Computed values

SrFeAl2 [P2_1/m] was studied in HSE06, where its volume equals 23 Å³/atom.

Nb2ReSe4Te2 [P3m1] was studied in MS2, where its theoretical band gap equals 0.0 eV.

Within PBEsol, Sr3Ga3Ge2NbO14 [P321] is found to have a volume of 13 Å³/atom.

Within PBEsol, ZnLa2PbO6 [R-3] is found to have an onset of strong absorption (10 per μm) of 2.618 eV, a reflectance at 589 nm of 22.19 %, a refractive index at 589 nm of 2.779, an extinction coefficient at 589 nm of 0.069, a refractive index at 193 nm of 2.262 and an extinction coefficient at 193 nm of 0.952.

SrHg4Ge3 [P4/mmm] was studied in optB88-vdW, where its formation energy equals -0.2 eV/atom.

Within HSE12, Ni7Al [I4/mmm] (remark: doubtful: the cell isn't fully relaxed) is found to have a volume of 11 Å³/atom.

Within PBEsol, half-Heusler MgCuSb [F-43m] (+3% (001) biaxial strain) is found to have a volume of 20 Å³/atom. In experiments on unstrained MgCuSb (F-43m), the volume is 19.55 Å³/atom (diffraction).

Within MACE-MPA-0 (machine-learned potential), Mg7In [P-6m2] is found to have a shear modulus (Hill average) of 17.23 GPa, a Young's modulus (Hill average) of 44.74 GPa, an elastic constant C11 of 59.35 GPa, an elastic constant C12 of 26.48 GPa, an elastic constant C13 of 23.52 GPa and an elastic constant C33 of 67.03 GPa.

calcium carbonate [Pmmn] (lattice parameters set to SrCO3 values) was studied in r2SCAN (remark: doubtful), where its mean electron effective mass equals 2.20 m_e.

Within r2SCAN, Ag2CuAlS4 [I-4] is found to have a volume of 20 Å³/atom.

CrZn3 [I4/mmm] was studied in r²SCAN+rVV10, where its net magnetic moment equals 0.9 μB/atom.

Within SCAN0, PbSnMgTe3 [Imm2] is found to have a theoretical smallest direct gap of 1.833 eV.

SnCd5Se5Te [P2/m] (pressurized to 3 GPa) was studied in r2SCAN, where its lattice constant a equals 7.015 Å, its lattice constant b equals 4.068 Å, its lattice constant c equals 9.888 Å, its density equals 7.081 g/cm³, its mean distance to the nearest neighbour equals 2.821 Å and its mean distance from the Cd site to its 6 nearest neighbours equals 2.860 Å.

C16H24F4CuN2 [C2] was studied in PBEsol+DMFT, where its largest lasting moment of a d shell in the paramagnet equals 0.934 μB and its largest instantaneous moment of a d shell equals 0.977 μB.

FePb4 [P4/mcc] was studied in r2SCAN (remark: doubtful), where its bulk modulus equals 28 GPa.

Cd2PbSe2Te [P3m1] was studied in SCAN, where its formation energy equals -0.5 eV/atom.

Within BEEF-vdW, RhNiCuAl2 [P3m1] (pressurized to 3 GPa) is found to have a density of states within about 0.2 eV of the Fermi level of 0.481 states/eV per atom.

LiLu2NbO6 [P2_1/c] was studied in PBEsol, where its volume equals 11 Å³/atom.

Within OFR2, HfMnC [P-62m] is found to have a density of states within about 0.2 eV of the Fermi level of 0.447 states/eV per atom.

Within PET-OMat-S (machine-learned potential), YMnFeSi2 [F222] (ordered variant in F222) is found to have a shear modulus (Hill average) of 63.79 GPa, a Young's modulus (Hill average) of 164.3 GPa, a highest zone-centre vibration of the computed cell of 397.4 cm⁻¹, an energy relative to the I-4m2 order of 5.045 meV/atom, a Poisson's ratio (Hill average) of 0.288 and a longitudinal speed of sound in a polycrystal of 6.212 km/s.

Within PBEsol, MnFe3 [R-3m] (uniaxial strain ε = +1.2% along [0001]) is found to have a mean transverse strain of -0.296 %.

Within PET-OMat-S (machine-learned potential), Hg3Zn4Te7 [R3m] (43% unlike-species pairs, R3m ordering) is found to have a bulk modulus of 37 GPa.

ZrMoWO8 [Cm] was studied in evGW0@PBEsol, where its theoretical smallest direct gap equals 4.996 eV.

Within PBEsol, NaTmSe2 [R-3m] is found to have a volume of 25 Å³/atom.